Computed values

CdMgZn2Se2S2 [P-42m], 2 + 2 superlattice by PET-MAD-S 1.6 (machine-learned potential) → bulk modulus 60 GPa
VScSiGe [P2₁, no. 4], 2 + 2 superlattice by PET-OMAD-S (machine-learned potential) → bulk modulus 127 GPa
B1 ScN by r2SCAN meta-GGA → bulk modulus 213 GPa; vs measured: bulk modulus = 221 GPa (powder, synchrotron XRD in a diamond anvil cell to 53.9 GPa)
Ag3Au3InSn [P3m1], 2 + 2 superlattice by PET-OMAD-S (machine-learned potential) → bulk modulus 105 GPa
Fe-Co-Ag-Au compound Fe₄Co₂AgAu [Pmmm, no. 47], 1 + 1 superlattice by EAM (force field) (remark: doubtful: it relaxed to a cell whose proportions differ from the given one's by over 8%) → bulk modulus 136 GPa
Mn-Fe-Co-Ni compound MnFeCo₄Ni₂ [P3m1, no. 156], 1 + 1 superlattice by SevenNet-0 (machine-learned potential) → bulk modulus 208 GPa
PdIrCo4Pt2 [P2/c], 2 + 2 superlattice by SevenNet-0 (machine-learned potential) → bulk modulus 204 GPa
PtNiCo₂Ge₂Si₂ [Pmm2, no. 25], 1 + 1 superlattice by PET-OMat-S (machine-learned potential) (remark: doubtful) → bulk modulus 168 GPa
WTaSe₂S₂ [P6̄m2, no. 187], 2 + 2 superlattice by rev-vdW-DF2 → bulk modulus 53 GPa
Cd4TeSSe2 [P3m1], 1 + 1 superlattice by PBE+D3(BJ) → bulk modulus 47 GPa
FeSeS [P2₁2₁2, no. 18], 2 + 2 superlattice by PET-OMat-S+D3(BJ) (machine-learned potential) → bulk modulus 151 GPa
yttrium rhodium arsenide (YRhAs) [I4₁md, no. 109] by PET-OMat-S (machine-learned potential) → bulk modulus 112 GPa
WVO4 [Pnc2] by PET-OMat-S (machine-learned potential) → bulk modulus 186 GPa
PdPtGeSi [Pm, no. 6] by MACE-MPA-0 (machine-learned potential) → bulk modulus 149 GPa
ordered AlAs₀.₅P₀.₅ [P3m1, no. 156], 3 + 3 superlattice by GFN1-xTB (tight binding) → bulk modulus 69 GPa
sodium silver selenide (NaAgSe) [P4/mmm, no. 123], 2 + 2 superlattice by SevenNet-l3i5 (machine-learned potential) → bulk modulus 37 GPa
SnGeTeSe [Cm, no. 8], 2 + 2 superlattice by PET-MAD-S 1.6 (machine-learned potential) → bulk modulus 28 GPa
ordered In₀.₅Ga₀.₅Sb [P3m1, no. 156], 1 + 1 superlattice by PET-OMat-S (machine-learned potential) → bulk modulus 39 GPa
MoWTiHfSi₄ [Pmm2, no. 25], 1 + 1 superlattice by PET-MAD-S 1.6 (machine-learned potential) → bulk modulus 153 GPa
molybdenum tungsten aluminum nitride (MoWAl₂N₄) [P3m1, no. 156], 1 + 1 superlattice by SevenNet-l3i5 (machine-learned potential) → bulk modulus 206 GPa
Janus SnSSe [P3m1, no. 156] by r²SCAN+D3(BJ) → bulk modulus 34 GPa
yttrium aluminum indium nitride (Y₄AlInN₆) [Pmmm, no. 47], 1 + 1 superlattice by SevenNet-l3i5 (machine-learned potential) → bulk modulus 159 GPa
Al4P2AsSb [I-4] by GFN1-xTB (tight binding) → bulk modulus 71 GPa
MoTeSe [R3m, no. 160] by optB88-vdW → bulk modulus 44 GPa
Ag-Au-Pd-Sn compound AgAuPdSn [Pmn2₁, no. 31] by MACE-MPA-0 (machine-learned potential) → bulk modulus 94 GPa
zinc-blende GaP [F-43m] by MACE-MPA-0+D3(BJ) (machine-learned potential) → bulk modulus 83 GPa; vs measured: bulk modulus = 88.7 GPa
magnesium zinc cadmium oxide (MgZnCd₂O₄) [P4/mmm, no. 123], 1 + 1 superlattice by SevenNet-0 (machine-learned potential) → bulk modulus 152 GPa
ordered Al₀.₅Ga₀.₅P [P4̄m2, no. 115], 1 + 1 superlattice by DFT (PBEsol) → bulk modulus 87 GPa
In₃PAs₂ [Imm2, no. 44] by DFT (PBEsol) → bulk modulus 59 GPa
Co-Pt-Ni-Cu compound CoPtNi₄Cu₂ [P3m1, no. 156], 1 + 1 superlattice by PET-OMat-S (machine-learned potential) → bulk modulus 189 GPa
Ta2ZrNbSi3Ge [Pm], 1 + 1 superlattice by MACE-MPA-0 (machine-learned potential) → bulk modulus 144 GPa
Ga₂Al₂P₃N [Amm2, no. 38], 1 + 1 superlattice by PET-OMAD-S (machine-learned potential) → bulk modulus 92 GPa